Formula	Symmetry	Method	R2SCAN gap with the coupling [eV]	experiment
Sr3TiNb4O15	Pc	r²SCAN with spin–orbit coupling	2.68	-
Cs(C2HO4)(C2H2O4)·2H2O	P-1	r²SCAN with spin–orbit coupling	3.55	-
CdAl4As4S	R3m	r²SCAN with spin–orbit coupling	1.87	-
C10H8BCl2N2	P-1	r²SCAN with spin–orbit coupling	0.13	-
K3TlIn2Br6	C2/m	r²SCAN with spin–orbit coupling	2.98	-
(NH4)2Ge7O15	C2/c	r²SCAN with spin–orbit coupling	3.68	-
AcTeF	P63/mmc	r²SCAN with spin–orbit coupling	1.45	-
C6H20BGaO	P-1	r²SCAN with spin–orbit coupling	6.17	-
C13H14N3O4P	C2	r²SCAN with spin–orbit coupling	2.65	-
CH3LiO3	Pna2_1	r²SCAN with spin–orbit coupling	5.86	-
Ba2LaGaSe5	P-1	r²SCAN with spin–orbit coupling	2.09	-
Cs2SiSe2S	C2/m	r²SCAN with spin–orbit coupling	3.02	-
RbNa3Ag2Sb2	Pm	r²SCAN with spin–orbit coupling	0.78	-
Na4SnSe4	P-42_1c	r²SCAN with spin–orbit coupling	2.00	Na4SnSe4 (tetragonal): band gap 2.17 eV (single crystal)
CsMgGaF6	Imma	r²SCAN with spin–orbit coupling	6.79	-
C10H10Na2O8S2	P2_1/c	r²SCAN with spin–orbit coupling	3.07	-
TlZnInCl4	P2_1/m	r²SCAN with spin–orbit coupling	3.15	-
SnIrSe	P21/c	r²SCAN with spin–orbit coupling	0.55	-
K2BiHCl6	P1	r²SCAN with spin–orbit coupling	3.32	-
Na2CdGe2S6	Cc	r²SCAN with spin–orbit coupling	2.80	-
Rb4Bi2O5	Cm	r²SCAN with spin–orbit coupling	3.20	-
C16H15ClN2O6	P-1	r²SCAN with spin–orbit coupling	1.62	-
SrCa2Sc6O12	P-3	r²SCAN with spin–orbit coupling	3.51	-
vacancy-ordered double perovskite Rb2TeBr6	Fm-3m	r²SCAN with spin–orbit coupling	1.95	optical gap 2.07 eV (powder, UV-visible absorption edge)